First-principles data

| formula | symmetry | case | measured | functional | result |
|---|---|---|---|---|---|
| anti-NiAs-type NbN | - | - | a = 2.968, c = 5.535 Å (δ', anti-NiAs type, nominal formula, NbNx) | DFT (PBE) | a-axis lattice constant 2.983 Å; c-axis lattice parameter 5.565 Å |
| CrNaS$_{2}$ | R$\bar{3}$m, no. 166 | P$_\text{S}$, (0001)-oriented, in-plane biaxial strain of -3%, 1 of 14 sites doped | - | DFT (PBEsol) | a-axis lattice constant 3.431 Å; c-axis lattice parameter 19.81 Å; mean dopant-site bond length (CN = 3) 2.343 Å; relative change in volume per atom 0.459 % |
| SnSi$_{3}$O$_{8}$ | Cmmm, no. 65 | N$_\text{O}$ (next to 2 Si and 1 Sn), 3.12% N-doped | - | DFT-LDA | a-axis lattice constant 5.994 Å; length of lattice vector b 6.177 Å; c-axis lattice parameter 5.641 Å; mean dopant-site bond length (CN = 3) 1.851 Å; relative change in volume per atom 0.467 % |
| SnSrN$_{2}$ | P4/nmm, no. 129 | - | - | DFT (PBE) | a-axis lattice constant 4.017 Å; c-axis lattice parameter 8.491 Å |
| Cr$_{4}$AlCuS$_{8}$ | I$\bar{4}$m2, no. 119 | Sb$_\text{S}$ (next to 3 Cr and 1 Cu), 1 in every 16 substituted | - | DFT (PBE) | a-axis lattice constant 7.101 Å; c-axis lattice parameter 9.983 Å; mean dopant-site bond length (CN = 4) 2.595 Å; relative change in volume per atom 1.784 % |
| Ge$_{3}$Si$_{3}$N$_{8}$ | Pm, no. 6 | Ga$_\text{Ge}$ (site 2 of 3), 1 in every 6 substituted | - | DFT (PBEsol) | a-axis lattice constant 7.858 Å; length of lattice vector b 2.996 Å; c-axis lattice parameter 7.849 Å; mean dopant-site bond length (CN = 4) 1.867 Å; relative change in volume per atom 0.885 % |
| ZnTe | F-43m | - | a = 6.103 Å (cubic), density 5.636 g/cm³ (zincblende) | DFT (PBEsol) | a-axis lattice constant 6.054 Å; ρ 5.777 g/cm³; mean distance to the closest neighbouring atom 2.621 Å; mean nearest-neighbour (NN) distance of zinc for a coordination number of 4 2.621 Å |
| Cd$_{5}$S$_{4}$Se | R3m, no. 160 | - | - | r2SCAN meta-GGA | a-axis lattice constant 4.191 Å; c-axis lattice parameter 51.37 Å |
| B2 IrLu | - | Sc$_\text{Lu}$, 12.5% Sc-doped | - | r2SCAN meta-GGA | a-axis lattice constant 3.328 Å; mean dopant-site bond length (CN = 8) 2.848 Å; relative change in volume per atom -1.289 % |
| Sc2InAl2N5 | R3m | Co substituting for Al (site 2 of 2), 1 in 8 | - | DFT-LDA | a-axis lattice constant 3.056 Å; c-axis lattice parameter 37.01 Å; mean dopant-site bond length (CN = 6) 2.065 Å; relative change in volume per atom -0.740 % |
| TiCoSi | Pnma | - | a = 6.1 Å (powder, Guinier X-ray diffraction, on the paper's own axes) | DFT (PBEsol) | a-axis lattice constant 6.056 Å; length of lattice vector b 3.675 Å; c-axis lattice parameter 6.812 Å; ρ 5.910 g/cm³; mean distance to the closest neighbouring atom 2.369 Å; minimum interatomic distance 2.260 Å |
| WGeSi | I4mm, no. 107 | vanadium on the tungsten site, 11.1% V-doped | - | DFT (PBEsol) | a-axis lattice constant 3.249 Å; c-axis lattice parameter 8.010 Å; mean dopant-site bond length (CN = 10) 2.633 Å; relative change in volume per atom -0.506 % |
| tetragonal InTlSe$_{2}$ | I4/mcm, no. 140 | Mg$_\text{Tl}$, 25% Mg-doped | - | DFT (PBEsol) | a-axis lattice constant 7.992 Å; c-axis lattice parameter 6.798 Å; mean dopant-site bond length (CN = 10) 3.512 Å; relative change in volume per atom -0.123 % |
| ZnCdSeTe | P3m1, no. 156 | - | - | DFT (PBEsol) | a-axis lattice constant 4.271 Å; c-axis lattice parameter 14.11 Å |
| ZnMg$_{3}$O$_{4}$ | P$\bar{6}$m2, no. 187 | - | - | DFT (PBE) | a-axis lattice constant 3.515 Å; c-axis lattice parameter 8.568 Å |
| corundum-type V$_{2}$O$_{3}$ | - | - | a = 4.99, c = 13.98 Å (karelianite), density 4.87 g/cm³ (293 K) | DFT (PBE) | a-axis lattice constant 4.859 Å; c-axis lattice parameter 14.33 Å; ρ 5.096 g/cm³; mean distance to the closest neighbouring atom 1.972 Å; minimum interatomic distance 1.972 Å |